DFT results

## ScNbB4 (scandium niobium boride) (Immm, orthorhombic)
r2SCAN results
bulk modulus K: 249 GPa

## CaLa6Se8 (calcium lanthanum selenide) (Fm-3m, cubic)
r2SCAN+rVV10 results
bulk modulus K: 65 GPa

## Ti-Ir-Zn-Sn compound TiIr4Zn2Sn (P4/mmm, tetragonal)
r2SCAN results
bulk modulus K: 233 GPa

## Cu-Au-Ga compound Cu4Au4Ga (I4/mmm, tetragonal)
r2SCAN results
bulk modulus K: 147 GPa

## La2Pd3AgGa4 (P-4m2)
r2SCAN results
bulk modulus K: 102 GPa

## Ba-Sr-Ca compound BaSr4Ca4 (I4/mmm, tetragonal)
r2SCAN results
bulk modulus K: 13 GPa

## B2 Mg2 P1 Rh5 (P4/mbm, tetragonal)
r2SCAN results
bulk modulus K: 211 GPa

## L12 HfAl3 (Pm-3m, cubic)
r2SCAN results
bulk modulus K: 114 GPa

## C1 S1 Sc1 Zr1 (P63mc, hexagonal)
r2SCAN results
bulk modulus K: 153 GPa

## Sc-Ag-Ga compound Sc3AgGa2 (P-3m1, trigonal)
r2SCAN results
bulk modulus K: 87 GPa

## Fe2 O1 Te3 Zn2 (P-4m2, tetragonal)
r2SCAN results
bulk modulus K: 59 GPa

## Ti-Ru-Sn compound Ti5Ru6Sn (Immm, orthorhombic)
r2SCAN results
bulk modulus K: 228 GPa

## Ba-Mg-In compound Ba2Mg3In5 (P-4m2, tetragonal)
r2SCAN results
bulk modulus K: 38 GPa

## CrPS (P213)
r2SCAN results
bulk modulus K: 107 GPa

## γ-FeO(OH) (Cmc21, orthorhombic)
r2SCAN+U+rVV10 results
bulk modulus K: 101 GPa
experimental value: FeO(OH) (Pnma): bulk modulus = 112.3 GPa (powder, energy-dispersive XRD in a multi-anvil press to 7.5 GPa)

## Ag3BO3 (R-3c)
r2SCAN results
bulk modulus K: 79 GPa

## Ca-La-Mg-Ir compound CaLaMg4Ir2 (Amm2, orthorhombic)
r2SCAN results
bulk modulus K: 61 GPa

## Ti-Mn-Ga compound TiMn2Ga4 (I4/mmm, tetragonal)
r2SCAN results
bulk modulus K: 92 GPa

## ErVB4 (erbium vanadium boride) (Pbam, orthorhombic)
r2SCAN results
bulk modulus K: 221 GPa

## Zr3Pt4Sb4 (zirconium platinum antimonide) (I-42m, tetragonal)
r2SCAN results
bulk modulus K: 123 GPa

## Hf-Fe-Ru compound Hf5Fe4Ru (P4/mmm, tetragonal)
r2SCAN results
bulk modulus K: 167 GPa

## ordered BaAu2Sn0.5Ge1.5 (P-4m2, tetragonal)
r2SCAN results
bulk modulus K: 72 GPa

## V-Mn-Pd compound V3MnPd12 (P4/mmm, tetragonal)
r2SCAN results
bulk modulus K: 176 GPa

## CoFe3V2(PO4)6 (P1)
r2SCAN+U results
bulk modulus K: 156 GPa